Computed values

With GGA-PBEsol, we obtain for the V_Nb⁰ defect in Nb (space group I4/mmm) ((001) biaxial strain ε = +1.5%, 32-atom cell, relative to the pure elements) a ΔEf of 2.83 eV. As measured, Nb (Im-3m) has a vacancy formation energy of 2.65 eV (by positron annihilation).
Calculations on Sn substituting for Ni in pyrite-type NiS2 (space group Pa-3) (1 in 8) with SCAN (remark: doubtful: it includes the strain energy of another functional's geometry) yield a ΔE_sub of 1.60 eV.
Calculations on the (10-10) surface of MgGeN2 (space group R-3m) (5.1 Å film) with PET-OMat-S (machine-learned potential) yield a γ_surf of 1.37 J/m^2.
With GGA-PBE, we obtain for NiCoSi4 (11-20) (space group R-3m) (t_film = 3.7 Å) a vacuum work function of 4.49 eV.
Calculations on the (010) surface of Ga2AlP2As (space group Imm2) (3.9 Å film) with GGA-PBE yield a CBM depth below vacuum of 3.67 eV.
Calculations on SnPb2Se2Te (space group Imm2) with PET-OMat-S (machine-learned potential) (remark: without LO-TO splitting) yield a top zone-centre optical mode of 121 cm⁻¹.
With r²SCAN, we obtain for a two-dimensional (2D) nanosheet of ordered PbSe0.125S0.875 a CBM depth below vacuum of 2.58 eV.
With SevenNet-0 (machine-learned potential), we obtain for TaW (space group Cmmm) an E_f of -0.16 eV/atom.
Calculations on PbGeCSi (space group R3m) with GGA-PBE yield a density of electronic states g(E) within roughly 0.4 eV on either side of the Fermi level of 0.099 states/eV per atom.
With GGA-PBE, we obtain for the V_Te⁰ defect (next to 3 Re) in Re3NbS4Te4 (space group R3m) (cell size N_atoms = 24) a density of electronic states g(E) within roughly 0.4 eV on either side of the Fermi level of 0.477 states/eV per atom.
Calculations on alpha-LiIO3 with MACE-MPA-0 (machine-learned potential) yield an atomic volume of 13.9 A^3/atom. Measurements on it find a volume of 13.44 Å³/atom (diffraction).
Calculations on MnS (space group R-3m) with GGA-PBEsol yield an a-axis length of 3.576 Å and a lattice parameter c of 8.654 Å.